With DFT-HSE06, we obtain for Fe2MnPt in I4/mmm (remark: not the ground state) a mean atomic volume of 14.4 A^3/atom.
Calculations on BrI2InSn in Cm with DFT-r2SCAN yield a mean atomic volume of 40.8 A^3/atom.
With DFT-PBEsol, we obtain for H4SeY2 in R-3m a mean atomic volume of 12.1 A^3/atom.
With optPBE-vdW, we obtain for BSe in R-3m a mean atomic volume of 17.0 A^3/atom.
Calculations on LaNaO2 in R-3m with WC yield a mean atomic volume of 19.8 A^3/atom.
With PET-MAD-S 1.6 (machine-learned potential), we obtain for Cd6S2Se3Te in Cm a mean atomic volume of 28.6 A^3/atom.
Calculations on ordered In0.75Al0.25As in I-42m with DFT (LDA) yield a mean atomic volume of 26.1 A^3/atom.
With PET-OMAD-S (machine-learned potential), we obtain for CaIr2Rh2Y in Imm2 a mean atomic volume of 17.3 A^3/atom.
With DFT-PBEsol, we obtain for Cs2I4Se in I4/mmm (+3% biaxial strain in the (001) plane) a mean atomic volume of 51.1 A^3/atom.
Calculations on Co4Si4TaZr in Cmmm with SCAN yield a mean atomic volume of 12.7 A^3/atom.
Calculations on pyrochlore O7Sc2Si2 in Fd-3m (at 4 GPa) with DFT-HSE06 yield a mean atomic volume of 8.9 A^3/atom. Experiment gives O7Sc2Si2 (C2/m) at ambient pressure a volume of 11.47 Å³/atom (diffraction).
With DFT-r2SCAN, we obtain for Ag9Cu in P4/mmm a mean atomic volume of 16.7 A^3/atom.